Simulation summary

[DFT-LDA] Mo2S3Se (P-6m2) (remark: doubtful: it includes the strain energy of another functional's geometry): formation energy per atom = -1.06 eV atom⁻¹
[GGA-PBE] intermetallic Co4Pd (Immm): DOS within ~0.2 eV of E_F = 1.115 states/eV per atom, spin polarization near the Fermi level = -73.86 %, highest spin moment of any atom = 1.780 μ_B
[PBE+D3(BJ)] tungsten hafnium sulfide (WHfS4) (P-3m1), constrained to the WMoS4 lattice: nearest-neighbor distance averaged over all atoms = 2.438 Å, average distance from the Hf site to its 6 nearest neighbors = 2.473 Å
[r²SCAN] Ruddlesden-Popper Sr2TiO4 (I4/mmm), -1.5% biaxial strain in the (100) plane (remark: doubtful): softest optical mode frequency at q = 0 (negative if unstable) = 110.0 cm^-1
[MACE-MPA-0 (machine-learned potential)] lead silicide (Pb3Si5) (Pmm2), uniaxial [100] strain of +1%: E_strained − E_unstrained = 0.340 meV atom⁻¹, uniaxial tensile stress (negative in compression) = 0.401 GPa
[DFT-LDA] hexagonal cadmium monosulfide: average volume per atom = 24.2 Å^3/atom [experimental value: volume = 25.12 Å³/atom (diffraction)]
[PBE+D3(BJ)] cadmium mercury zinc telluride (Cd2HgZn3Te6) (P3m1), P3m1 atomic arrangement with 30% mixed pairs (remark: doubtful: it includes the strain energy of another functional's geometry): formation energy per atom = -0.29 eV atom⁻¹
[PBEsol+D3(BJ)] wurtzite CdSe (P63mc), +1% uniaxial strain along [0001], other dimensions held (remark: without LO-TO splitting): highest-frequency Γ mode without LO–TO splitting = 200 cm^-1
[GGA-PBE] stannite copper manganese tin sulfide (I-42m), uniaxial [100] strain of -1.5%: cell parameter along the c axis = 10.96 Å, crystallographic density D_x = 4.306 g/cc, nearest-neighbor distance averaged over all atoms = 2.348 Å, minimum first-shell coordination distance d_min of Sn = 2.479 Å, longest Sn–X distance (X = first-shell neighbor) = 2.479 Å [experimental value: unstrained Cu2MnSnS4 (stannite, I-42m): a = 5.49, c = 10.72 Å (300 K); unstrained Cu2MnSnS4 (tetragonal, I-42m): density = 4.38 g/cm³]
[HSE] 3C-gallium monophosphide: calculated electronic band gap = 2.25 eV [experimental value: band gap = 2.26 eV (300 K)]
[GFN1-xTB (tight binding)] TiS2 (titanium disulphide) (P-3m1), under biaxial strain of +3% in the (0001) plane (remark: doubtful: it relaxed to a cell whose proportions differ from the given one's by over 8%): DOS within ~0.2 eV of E_F = 0.463 states/eV per atom, avg. Fermi velocity v_F = 0.968 10⁵ m/s, E_strained − E_unstrained = 12.32 meV atom⁻¹, mean in-plane stress σ_∥ (positive = tensile) = 3.377 GPa
[GGA-PBEsol] PtNi7Ge7Si (Cm): calculated electronic band gap = 0.00 eV
[PBE+D3] rock-salt silver monochloride (remark: without LO-TO splitting): highest-frequency Γ mode without LO–TO splitting = 105 cm^-1 [experimental value: highest zone-centre phonon = 105 cm⁻¹ (290 K, far-infrared reflection)]
[GGA-PBEsol] CoZnTe2 (P3m1): average volume per atom = 25.3 Å^3/atom
[r²SCAN] lead titanium sulfide (PbTiS3) (Pm-3m): average volume per atom = 21.6 Å^3/atom
[rev-vdW-DF2] PbBrI (P3m1), under biaxial strain of -0.8% in the (0001) plane: calculated electronic band gap = 2.30 eV